Simulation summary

| crystal | symmetry | system | theory | remark | result | experimental value |
|---|---|---|---|---|---|---|
| CuAl2O4 spinel | - | - | r2SCAN+U | - | ΔH_f -2.62 eV atom⁻¹ | formation enthalpy = -1823 kJ/mol (298 K) |
| BiO(IO3) | Pca2_1 | - | r2SCAN+rVV10 | - | cohesive energy (E_c) 3.43 eV atom⁻¹ | - |
| K2Mo2O7 | P-1 | - | PBE+U | - | ε_inf 3.13 | - |
| pyrite-type PtAs2 | - | - | r2SCAN0 | - | single-crystal elastic constant C33 380 GPa; single-crystal elastic constant C44 95.2 GPa; single-crystal elastic constant C66 95.2 GPa | - |
| TlSe-type TlInSe2 | - | geometry from r2SCAN plus rVV10 nonlocal correlation | LC-ωPBE | - | calculated E_g 5.05 eV | band gap = 1.12 eV (thermal gap from electrical transport) |
| clinopyroxene CaFeSi2O6 | - | - | r2SCANh | - | bulk modulus 120 GPa | bulk modulus = 119 GPa (hedenbergite, K' assumed 4, DAC powder XRD) |
| La4InSbS9 | P4_12_12 | - | HSEsol | - | calculated E_g 3.09 eV | optical gap = 2.07 eV |
| rock-salt PbTe | Fm-3m | - | HSE06+D3 | - | frequency of the q = 0 transverse optical mode 45.8 1/cm | zone-centre TO phonon = 1 THz (low wavevector limit, neutron diffraction) |
| B2 RuAl | - | - | PET-OMat (a learned potential that was trained on PBE), at its own relaxed structure and not DFT's | - | volume 13.6 Å³/atom | volume = 13.39 Å³/atom (diffraction) |
| NaBa2Cu3S5 | C2/m | - | HSE06+D3 | - | calculated E_g 1.56 eV | - |
| Ba2YbTaO6 | Fm-3m | - | revPBE+D3 | in its own antiferromagnetic order | magnetic moment per atom 0.00 μB per atom | - |
| hauerite (MnS2) | - | - | revPBE+D3 | D3 may have made this false | volume 14.8 Å³/atom | volume = 18.76 Å³/atom (diffraction) |
| tetragonal PdS | - | - | GGA-PBE | - | volume 17.7 Å³/atom | volume = 17.07 Å³/atom (diffraction) |
| GdPt2 | Fd-3m | - | HSEsol | in its own antiferromagnetic order | magnetic moment per atom 0.00 μB per atom | saturation moment per atom = 2.26 μB |
| NaCl-type HoN | - | - | revPBE+D3 | - | volume 14.1 Å³/atom | volume = 14.47 Å³/atom (diffraction) |
| calcite-type GaBO3 | R-3c | - | HSEsol | - | ΔH_f -2.32 eV atom⁻¹ | - |